First-principles data

Task: estimate the PBE+D3(BJ) result for the (0001) β-silicon nitride surface (7.3 Å slab).
Answer: ionization energy 5.77 eV

Task: estimate the RPBE result for the (100) surface of BiCuSeO [P4/nmm] (7.9 Å film).
Answer: ionization energy 4.13 eV

Q: What does GGA-PBEsol give for a (101)-oriented film of ZnGa2S4 (zinc thiogallate) (approximately 9 Å thick, indexed in the unit cell of the ordered structure)?
A: The ionization energy is 6.28 eV.

Q: What does HSE06 give for a free-standing 2D crystal of 2H-SSeW [P6_3mc, No. 186] (thickness 1 layer) (remark: doubtful)?
A: The ionization energy is 5.47 eV.

Q: What does LDA give for the (001) Al2Ga2O8Si surface [C2/m, No. 12] (14.9 Å slab)?
A: The ionization energy is 7.01 eV.

Task: estimate the GGA-PBE result for the (100) t-hafnium dioxide surface (8.9 Å slab).
Answer: ionization energy 5.03 eV

Task: estimate the HSE06@PBE result for a sheet of NbSeSBr2 [C2/m] (2 layers).
Answer: ionization energy 5.77 eV

Task: estimate the HSE06@PBE result for a free-standing 2D crystal of AgBP2S6 [C2, No. 5] (thickness 1 layer).
Answer: ionization energy 6.42 eV

Q: What does GGA-PBE give for a neutral S antisite on the Mo site in a sheet of MoS2 (molybdenum(IV) sulfide) (supercell size: 36 atoms)?
A: The ionization energy is 5.51 eV.

Task: estimate the PBE+D3(BJ) result for a free-standing 2D crystal of HfS4Se4Sn3 [Pm, No. 6] (2-layer stack) (remark: doubtful).
Answer: ionization energy 5.92 eV

Q: What does GGA-PBE give for the (11-20) surface of ferroelectric LiNbO3 [R3c] (5.2 Å film)?
A: The ionization energy is 6.33 eV.

Q: What does r²SCAN give for the (100) Pb7S6Se surface [C2/m, No. 12] (8.6 Å slab)?
A: The ionization energy is 4.78 eV.

Q: What does GGA-PBE give for the (11-20) CdMgSe2 surface [R3m, No. 160] (8.6 Å slab)?
A: The ionization energy is 6.01 eV.

Task: estimate the r²SCAN result for the (0001) facet of CoTiO3 (cobalt metatitanate) [R-3, No. 148] (14.0 Å slab).
Answer: ionization energy 4.52 eV

Q: What does r²SCAN give for the (11-20) Al2As5Ga2In surface [R3m, No. 160] (6.2 Å slab)?
A: The ionization energy is 5.38 eV.

Task: estimate the rev-vdW-DF2 result for the (100) surface of InGaS2 [Pmn21] (3.8 Å film).
Answer: ionization energy 5.63 eV

Task: estimate the WC result for a (010)-oriented film of LaBO3 (lanthanum borate) (~8 Å thick, outermost O replaced by Se).
Answer: ionization energy 4.96 eV

Task: estimate the GGA-PBEsol result for the (100) AlCu3In2O6 surface [C2/m, No. 12] (21.1 Å slab).
Answer: ionization energy 5.70 eV

Q: What does r2SCAN+D4 give for the (11-20) As2Ga5P3 surface [R3m, No. 160] (5.9 Å slab)?
A: The ionization energy is 5.48 eV.

Task: estimate the PBE+D3(BJ) result for a free-standing 2D crystal of Hf4S3Se5 [Cm, No. 8] (thickness 1 layer).
Answer: ionization energy 5.65 eV

Task: estimate the HSE06@PBE result for the (11-20) CuPt-ordered AsIn2P surface [R3m, No. 160] (8.5 Å slab).
Answer: ionization energy 5.39 eV

Task: estimate the r²SCAN result for the (11-20) AlGa2Sb3 surface [P3m1, No. 156] (6.6 Å slab).
Answer: ionization energy 4.92 eV

Task: estimate the GGA-PBE result for the (001) rutile titania surface [P4_2/mnm, No. 136] (7.4 Å slab).
Answer: ionization energy 5.68 eV
Experimentally, it has an ionisation energy of 7.36 eV (single crystal, (001) face, photoelectron spectroscopy).

Q: What does LDA give for a free-standing 2D crystal of Bi2Te3 (bismuth(III) telluride) [R-3m, No. 166] (thickness 1 layer)?
A: The ionization energy is 5.52 eV.
As measured, Bi2Te3 (R-3m) has an ionisation energy of 5.3 eV (photoemission threshold).

Q: What does LDA give for the (100) facet of AgInS2 (AIS) [Pna2_1, No. 33] (10.5 Å slab)?
A: The ionization energy is 5.92 eV.

Q: What does RPBE give for the (100) facet of NaZnSb (sodium zinc antimonide) [P4/nmm, No. 129] (4.4 Å slab)?
A: The ionization energy is 3.03 eV.

Q: What does LDA give for a free-standing 2D crystal of MoSeTe [P6_3mc, No. 186] (2-layer stack) (remark: doubtful)?
A: The ionization energy is 4.47 eV.

Task: estimate the r2SCAN+D4 result for the (11-20) surface of Al2NP [P3m1] (8.7 Å film).
Answer: ionization energy 5.27 eV

Task: estimate the GGA-PBEsol result for the (11-20) lonsdaleite silicon surface (5.7 Å slab, dangling bonds saturated with H).
Answer: ionization energy 5.20 eV

Task: estimate the HSEsol result for a sheet of InBr3.
Answer: ionization energy 8.17 eV

Q: What does BLYP give for the (010) GeO4Ti surface [Cmmm, No. 65] (16.3 Å slab)?
A: The ionization energy is 7.27 eV.

Task: estimate the GGA-PBEsol result for the (001) facet of HfGeO4 (hafnium germanate) [P2/c, No. 13] (4.9 Å slab).
Answer: ionization energy 5.79 eV